DFT results

- Cd5S2SeTe2 in R3m: DFT (LDA) volume 27.6 Å³ per atom
- HgFe2S4 in Fd-3m, #227: DFT (PBEsol) volume 16.8 Å³ per atom
- FePd2Ge2 in Pmma, #51: DFT (PBE) volume 16.1 Å³ per atom
- ordered Nb0.5Ta0.5TiC2 in Pmmm, #47, under 16 GPa pressure: DFT (r2SCAN) volume 10.5 Å³ per atom
- NiMoAl10 in P312, #149: DFT (PBE) volume 15.3 Å³ per atom
- La5Sn3 in P6_3/mcm, #193, under biaxial strain of +3% in the (10-10) plane: DFT (PBEsol) volume 34.1 Å³ per atom
- ZnTiI6 in R-3, #148: DFT (PBEsol) volume 32.2 Å³ per atom
- ScGaAl2O6 in R3: MACE-MPA-0 (machine-learned potential) volume 9.8 Å³ per atom
- ordered Sc0.5Ga0.25Al0.25N in Cm, #8: DFT (PBE) volume 10.4 Å³ per atom
- VO2 in P2_1/c, #14: MACE-MPA-0 (machine-learned potential) volume 9.7 Å³ per atom; vs expt.: volume 9.84 Å³/atom (diffraction)
- LaZn in Pm-3m: DFT (r2SCAN) volume 26.5 Å³ per atom; vs expt.: volume 26.37 Å³/atom (diffraction)
- CdHg2Te3 in P3m1, #156: DFT (PBEsol) volume 34.7 Å³ per atom
- W4AlN5 in I4/m, #87, under 3 GPa pressure: DFT (PBEsol) volume 9.7 Å³ per atom
- Bi3Sb2Te5 in R-3m, at 1.5 GPa: DFT (PBEsol) volume 30.2 Å³ per atom
- ordered Zr0.25Ti0.75Si2 in Amm2, #38, under uniaxial strain of +1.5% in the [100] direction: DFT (PBEsol) volume 14.6 Å³ per atom
- stishovite (SiO2): DFT (LDA) volume 7.7 Å³ per atom; vs expt.: volume 7.75 Å³/atom (diffraction)
- B2NP in R3m, #160: DFT (PBEsol) volume 8.7 Å³ per atom
- AuIn in Cmmm, #65: PET-OMat-S (machine-learned potential) volume 21.7 Å³ per atom
- SrCaSn2O6 in P4/mmm: DFT (PBEsol) volume 13.2 Å³ per atom
- Y2CdS4 in Fd-3m, at 1.5 GPa: SevenNet-l3i5 (machine-learned potential) volume 25.3 Å³ per atom
- Ta2MoCN2 in Amm2: DFT (PBE) volume 11.5 Å³ per atom
- MgIn2SiO6 in I4/m, #87: DFT (LDA) volume 9.7 Å³ per atom
- WReO6 in P4/mmm, #123, under biaxial strain of -2.4% in the (001) plane: DFT (PBEsol) volume 13.0 Å³ per atom
- C54-TiSi2, under uniaxial strain of -1.5% in the [100] direction: optB88-vdW volume 14.3 Å³ per atom; vs expt.: unstrained TiSi2 (Fddd): volume 14.14 Å³/atom (diffraction)